GeGa4Se7 (space group P-3m1) | LDA | computed band gap: 0.0 eV
D8m pentatungsten trisilicide | optB86b-vdW | computed band gap: 0.0 eV; vs experiment: band gap 0 eV (a metal, no gap)
GeSc4Se7 (space group P-3m1), +0.75% uniaxial strain along [11-20] | HSE06 | computed band gap: 1.7 eV
BaRhBiO6 (space group P-31c) | HSE06 | computed band gap: 1.3 eV
Sr3MoO6 (space group P21/c) | HSE06 | computed band gap: 3.7 eV
Sr2Pd2Ag (space group Immm) | HSE06 | computed band gap: 0.0 eV
zinc(II) sulfide (ZnS) (space group P3m1) | MVS | computed band gap: 3.4 eV; vs experiment: ZnS (cubic, F-43m): band gap 3.68 eV (298 K)
Ag2CuIn2 (space group C2/m) | PBEsol | computed band gap: 0.0 eV
CsIrF6 (space group R-3m), +1.5% uniaxial strain along [0001], other dimensions held | vdW-DF-C09 | computed band gap: 0.0 eV
Ca2CrO4 (space group I4/mmm) | TASK | computed band gap: 0.0 eV
NaSrTiBiO6 (space group F-43m), on the lattice of NaSrZrBiO6 | HSE06 | computed band gap: 1.6 eV
In2AlGaP2As2 (space group Ima2) | HSE06 | computed band gap: 1.4 eV
CuHg2AlTe4 (space group Pmn21), -3% uniaxial strain along [100] | GW (G₀W₀@HSE06) | computed band gap: 0.8 eV
Pd3Ge (space group Fm-3m) | LDA | computed band gap: 0.0 eV
Sr3MoS6 (space group C2/m) | OFR2 (remark: doubtful: the gap is so narrow that the bands may be crossed or inverted) | computed band gap: 0.1 eV
C4Br2F6Te (space group C2/c), at 3 GPa | CAM-B3LYP+SOC | computed band gap: 6.1 eV
LaTaN2O (space group Fmmm), +1.5% biaxial strain in the (001) plane | PBE0 | computed band gap: 2.2 eV; vs experiment: unstrained LaTaN2O (perovskite): optical gap 2.0 eV (powder, from absorption onset wavelength, diffuse reflectance)
Rh5Sn3 (space group Cmmm), -3.6% biaxial strain in the (001) plane, other dimensions held | r²SCAN | computed band gap: 0.0 eV
Ga5P3Se3 (space group Pmm2) | B3PW91 | computed band gap: 1.9 eV
bcc elemental silver, at 5 GPa | HSE06 | computed band gap: 0.0 eV; vs experiment: Ag (phase not stated) at ambient pressure: band gap 0 eV (a metal, no gap)
Sr4Mg5La (space group P4/mmm) | SOGGA | computed band gap: 0.0 eV
InSbF6 (space group C2/m) | r²SCAN | computed band gap: 3.4 eV
Nb2ReTe6 (space group C2/m) | LDA | computed band gap: 0.0 eV
C54H58Si2 (space group P-1) | rVV10 | computed band gap: 0.7 eV